In the lab, GaInO3 (β-Ga2O3 type, C2/m) shows a band gap of 3.3 eV (approximate). At the DD-RSH-CAM with spin-orbit coupling level, hexagonal GaInO3 in P63/mmc, no. 194 (on the r2SCAN structure) shows a calculated least direct gap of 4.70 eV.
As measured, ZnSnSb2 (I-42d) has a band gap of 0.4 eV (chalcopyrite). According to HSE, ZnSnSb2 in I-42d has a calculated least direct gap of 0.49 eV.
According to r²SCAN, orthorhombic YFeO3 in Pnma has a spin moment of Fe of 3.81 μB.
When VCl3 (R-3) is measured, the volume is 22.62 Å³/atom (diffraction). At the r²SCAN level, rhombohedral VCl3 in R-3, no. 148 shows a volume of 24.5 Å³ per atom.
According to optB88-vdW, trigonal PtSe2 in P-3m1, no. 164 has an energy of formation of -0.38 eV per atom.
According to vdW-DF2, rock-salt TiN in Fm-3m has a net moment of 0.00 μB per atom.
Measurements on Mg10Si3O18H4 (superhydrous phase B, Pnnm) find a bulk modulus of 132 GPa (isothermal, P-V-T fit with K' fixed at 5.8, Au pressure scale, in situ X-ray diffraction). According to vdW-DF-cx, orthorhombic Mg10Si3O18H4 in Pnn2, no. 34 has a bulk modulus of 141 GPa.
In the lab, Ru2CeSi2 (I4/mmm) shows a volume of 17.15 Å³/atom (diffraction). At the RPBE level, tetragonal Ru2CeSi2 in I4/mmm, no. 139 shows a volume of 17.4 Å³ per atom.
Experimentally, NaBr (Fm-3m) has a formation enthalpy of -361 kJ/mol (cubic, 298 K). At the vdW-DF-cx level, B1 NaBr shows an energy of formation of -1.62 eV per atom.
When Hg3Se2Br2 (C2/m) is measured, a = 17.529, b = 9.408, c = 9.775 Å (on the paper's own axes). At the LDA level, Hg3Se2Br2 in C2/m shows a lattice constant a of 16.938 Å, a lattice constant b of 9.062 Å, a lattice constant c of 9.909 Å and a cell angle β of 90.85 degrees.
As measured, Pb2Pd (I4/mcm) has a volume of 22.95 Å³/atom (diffraction). At the BEEF-vdW level, tetragonal Pb2Pd in I4/mcm, no. 140 shows a volume of 25.4 Å³ per atom.
Experiment gives CaO (Fm-3m) a volume of 13.95 Å³/atom (298 K, diffraction). According to r²SCAN, CaO has a volume of 13.8 Å³ per atom.
At the r²SCAN+rVV10 level, AlNb4C3 MAX phase shows an energy of formation of -0.67 eV per atom.
When ZnGeN2 (Pna21) is measured, the band gap is 3.2 eV. At the r²SCANh level, beta-NaFeO2-type ZnGeN2 shows a calculated least direct gap of 3.13 eV.
Experimentally, FeSiO3 (Pbca) has a volume of 10.94 Å³/atom (297 K, diffraction). According to rev-vdW-DF2, FeSiO3 in Pbca (remark: it relaxed far from the starting structure) has a volume of 11.1 Å³ per atom.
At the HSE level, rock-salt LiH shows a calculated least direct gap of 3.95 eV.